Simulation summary

According to r²SCAN, cubic CoCa8 [Fm-3m, cubic] (-1.5% [110] uniaxial strain) has a theoretical energy band gap of 0.00 eV.

According to r²SCAN, tetragonal IrCr5 [P4/mmm, tetragonal] (-3% isotropic strain within the (001) plane) (remark: doubtful) has a theoretical energy band gap of 0.00 eV.

At the GGA-PBEsol level, Ga [Pa-3] shows a theoretical energy band gap of 0.00 eV. Experimentally, Ga (Cmce) has a band gap of 0 eV (a metal, no gap).

According to HSE, trigonal Hg5BeTe6 [P3m1, trigonal] has a theoretical energy band gap of 0.22 eV.

According to GGA-PBEsol, rhombohedral Ti3Y5N8 [R-3m, rhombohedral] (+1.6% [1-100] uniaxial strain) has a theoretical energy band gap of 0.00 eV.

At the GGA-PBEsol level, tetragonal ordered PdCoSi0.75Ge0.25 [I4mm, tetragonal] (constrained to the Pd4Pt4Si3Ge lattice) shows a theoretical energy band gap of 0.00 eV.

At the HSE level, monoclinic ordered CrAl0.5In0.5Se3 [Cm, monoclinic] (spin-unpolarized) shows a theoretical energy band gap of 0.00 eV.

According to HSE, rhombohedral Al3In4P5As2 [R3m, rhombohedral] (+3% [11-20] uniaxial strain) has a theoretical energy band gap of 1.58 eV.